At the HSE level, cubic BeCd$_{3}$S$_{4}$ (space group No. 215) (under biaxial strain of +0.5% in the (001) plane) shows a computed E$_{g}$^dir of 2.758 eV. At the DSH level, rhombohedral AlGaZnO$_{4}$ (space group No. 160) shows a computed E$_{g}$^dir of 5.375 eV. According to DD-RSH-CAM, rhombohedral SbAlSe$_{3}$ (space group No. 160) has a computed E$_{g}$^dir of 1.140 eV. At the HISS level, monoclinic Na$_{2}$NiZnO$_{4}$ (space group No. 10) (remark: doubtful) shows a computed E$_{g}$^dir of 2.034 eV. At the MS1 level, monoclinic GeIBr$_{2}$ (space group No. 12) shows a computed E$_{g}$^dir of 2.787 eV. At the HLE17 level, In2GaAl2N5 (space group R3m) shows a computed E$_{g}$^dir of 1.203 eV. According to HSE, CdZn3S2Se2 (space group R3m) has a computed E$_{g}$^dir of 1.790 eV, a hole eff. mass (directional harmonic avg.) of 0.438 m_0, an isotropic shear modulus μ (Hill approximation) of 26.20 GPa, a Young's modulus E in the Hill approximation of 69.00 GPa, a C$_{11}$ of 98.05 GPa and a C$_{12}$ of 45.72 GPa. Experiment gives Mg2SiO4 (forsterite, Pnma) at ambient pressure a band gap of 8.7 eV (300 K, normal-incidence specular reflectance). According to DD-r2SCANH, tetragonal Mg$_{2}$SiO$_{4}$ (space group No. 122) (pressure: 3 GPa) has a computed E$_{g}$^dir of 9.266 eV. According to LAK, monoclinic Fe$_{2}$Al$_{3}$Ga (space group No. 5) (under biaxial strain of +1% in the (001) plane) has a computed E$_{g}$^dir of 0.696 eV. As measured, SrNbNO2 (perovskite, I4/mcm) has a band gap of 1.8 eV (powder, UV-vis diffuse reflectance spectroscopy). At the DD-RSH-CAM+SOC level, orthorhombic SrNbNO$_{2}$ (space group No. 46) shows a computed E$_{g}$^dir of 3.341 eV. At the HSE level, CaInAlSe4 (space group I-4) shows a computed E$_{g}$^dir of 3.336 eV. At the DD-PBE0 level, K4Br2IClF4 (space group Amm2) shows a computed E$_{g}$^dir of 5.109 eV. According to evGW@r2SCAN, monoclinic InScGaAl$_{2}$N$_{5}$ (space group No. 8) has a computed E$_{g}$^dir of 3.630 eV. At the HLE17 level, SrYScTe4 (space group P2/m) (+2.4% biaxial strain in the (001) plane, other dimensions held) shows a computed E$_{g}$^dir of 1.240 eV. According to BEEF-vdW, Zr2N2O (space group C2/m) has a computed E$_{g}$^dir of 2.776 eV. At the PBEsol+D3(BJ) level, monoclinic LuSbI$_{6}$ (space group No. 5) shows a computed E$_{g}$^dir of 2.265 eV. According to GGA-PBEsol, trigonal AlBNP (space group No. 156) (under biaxial strain of +0.75% in the (0001) plane) has a computed E$_{g}$^dir of 1.229 eV. According to MS2, ZnGa2SeSTe2 (space group P1) (-2% (100) biaxial strain) has a computed E$_{g}$^dir of 1.627 eV. At the HSE level, half-Heusler TiPtGe (space group F-43m) (+2% uniaxial strain along [111], other dimensions held) shows a computed E$_{g}$^dir of 2.459 eV. According to evGW0@r2SCAN, BiSbTe5 (space group Cm) (-3% uniaxial strain along [010]) has a computed E$_{g}$^dir of 1.113 eV. According to GW (G₀W₀@HSE06), orthorhombic LiGaSeS (space group No. 24) (under biaxial strain of +0.75% in the (001) plane) has a computed E$_{g}$^dir of 4.453 eV. According to HSE, Rb6Au2IBr3 (space group C2) (on the lattice of Cs6Au2IBr3) has a computed E$_{g}$^dir of 3.692 eV. At the rSCAN level, trigonal ScAgSe$_{2}$ (space group No. 156) shows a computed E$_{g}$^dir of 1.772 eV. According to HSE, cubic MgZrIrIn (space group No. 216) has a computed E$_{g}$^dir of 1.842 eV. At the HSE level, tetragonal BaFCl (space group No. 129) shows a computed E$_{g}$^dir of 6.838 eV. At the HSEsol level, Al4PAsSb2 (space group P3m1) shows a computed E$_{g}$^dir of 0.986 eV. According to HSE, monoclinic Mg$_{2}$Sn$_{2}$Se$_{3}$Te (space group No. 8) (using the Mg$_{2}$Pb$_{2}$Se$_{3}$Te cell parameters) has a computed E$_{g}$^dir of 1.162 eV. At the DD-RSH-CAM level, orthorhombic LiSb$_{3}$O$_{4}$F$_{2}$ (space group No. 38) shows a computed E$_{g}$^dir of 4.592 eV. According to HSE, tetragonal Ba$_{2}$GeO$_{4}$ (space group No. 139) (using the Ba$_{2}$SnO$_{4}$ cell parameters) has a computed E$_{g}$^dir of 4.003 eV. According to PBEsol0, tetragonal InGa$_{2}$Al$_{2}$As$_{5}$ (space group No. 119) has a computed E$_{g}$^dir of 2.133 eV. According to r2SCAN0, alpha-GeTe (under biaxial strain of -2.4% in the (10-10) plane) has a computed E$_{g}$^dir of 1.661 eV. At the HSE level, tetragonal CdGeN$_{2}$ (space group No. 122) (ε$_{biax}$ = +1.6% in the (001) plane, all other strains zero) shows a computed E$_{g}$^dir of 1.836 eV.